{"compound": "SnGeSiO6", "space_group": "P312", "system": "-4.5% biaxial strain in the (0001) plane, other dimensions held", "method": "HSE06", "theoretical VBM–CBM gap [eV]": 5.7}
{"compound": "Ti3TeO5", "space_group": "P31m", "method": "r2SCAN+D3(BJ)", "direction-averaged hole mass mh (harmonic mean) [m0]": 2.111}
{"compound": "ZnSc2GeN4", "space_group": "Pm", "method": "LDA", "cell volume per atom [A^3/atom]": 12}
{"compound": "CaTlInBrCl3", "space_group": "Cm", "method": "PET-OMAD-S (machine-learned potential)", "GH [GPa]": 6.66, "modulus of elasticity (Hill average) [GPa]": 16.75, "maximum zone-centre vibrational frequency of the computational cell [cm^-1]": 239.8, "ΔE_mix vs. Cm CaTlInBr4 and Cm CaTlInCl4 [meV/atom]": 5.976, "Poisson's ratio from the Hill-averaged bulk and shear moduli": 0.257, "longitudinal wave speed cL in a polycrystal [km/s]": 2.198}
{"compound": "Rb2SrPb2Se4", "space_group": "C2/m", "method": "r2SCAN", "average electron effective mass [m0]": 0.35}
{"compound": "CoNiGa2", "space_group": "P4/mmm", "method": "SevenNet-0 (machine-learned potential)", "cell volume per atom [A^3/atom]": 12}
{"compound": "LiBeP", "space_group": "P-6m2", "method": "LDA", "D(E) averaged from about 0.2 eV below to about 0.2 eV above EF [states/eV per atom]": 0.103}
{"compound": "InGaAlP3", "space_group": "P3m1", "method": "GFN1-xTB (tight binding)", "remark": "without LO-TO splitting", "highest-frequency Γ mode without LO–TO splitting [cm^-1]": 379}
{"compound": "ordered Ga0.8Al0.2Sb0.8As0.2", "space_group": "Imm2", "method": "r2SCAN", "direction-averaged hole mass mh (harmonic mean) [m0]": 0.098}
{"compound": "InAl3N3Sb", "space_group": "Pm", "system": "on the lattice of InAl3N3As", "method": "HSE06", "remark": "without LO-TO splitting", "highest-frequency Γ mode without LO–TO splitting [cm^-1]": 789}
{"compound": "Te2As2S", "space_group": "R-3m", "method": "HSE06+D3", "theoretical VBM–CBM gap [eV]": 1.0}
{"compound": "Rb3As", "space_group": "Fm-3m", "method": "PBEsol0", "theoretical VBM–CBM gap [eV]": 1.6}
{"compound": "Ag4Zn2Al", "space_group": "Cmmm", "method": "HSE06", "theoretical VBM–CBM gap [eV]": 0.0}
{"compound": "BaH2", "space_group": "Pnma", "method": "PET-OMAD-S (machine-learned potential)", "compression modulus [GPa]": 29}
{"compound": "Ca3Sr3As4P2", "space_group": "P-62m", "method": "HSEsol", "theoretical lowest direct bandgap [eV]": 1.441}
{"compound": "GaAl2PSb2", "space_group": "P3m1", "method": "PBEsol", "cell volume per atom [A^3/atom]": 26}
{"compound": "GaAl2N3", "space_group": "I-4m2", "system": "+1.6% uniaxial strain along [100]", "method": "PET-OMat-S (machine-learned potential)", "cell volume per atom [A^3/atom]": 11}
{"compound": "Pb2ZnSnTe4", "space_group": "P4mm", "method": "PET-OMat-S (machine-learned potential)", "cell volume per atom [A^3/atom]": 32}
{"compound": "Ti2NbAl3", "space_group": "Cmmm", "method": "r2SCAN", "lattice parameter a [Å]": 3.984, "b [Å]": 11.96, "lattice parameter c [Å]": 4.081, "density [g/cc]": 4.604, "average nearest-neighbor distance ⟨dNN⟩ [Å]": 2.811}
{"compound": "ordered Ga0.8Al0.2N", "space_group": "I-4m2", "system": "at 2 GPa", "observed": "Ga0.8Al0.2N (alloy, P63mc): band gap = 3.81 eV (film, photoluminescence peak)", "method": "HSE06", "theoretical lowest direct bandgap [eV]": 3.488}
{"compound": "Pb3SnSeTe3", "space_group": "P4/mmm", "system": "+2% biaxial strain in the (001) plane", "method": "SCAN", "cell volume per atom [A^3/atom]": 34}
{"compound": "Rb3YCl6", "space_group": "R-3", "method": "HSE03", "remark": "without LO-TO splitting", "highest-frequency Γ mode without LO–TO splitting [cm^-1]": 260}
{"compound": "Hf4PtCo", "space_group": "P4/mmm", "method": "LDA", "formation energy [eV per atom]": -0.5}
{"compound": "Si-III", "system": "+3% uniaxial strain along [001], other dimensions held", "method": "TPSS", "energy relative to the unstrained structure [meV/atom]": 9.220, "uniaxial stress σ (positive in tension) [GPa]": 5.347}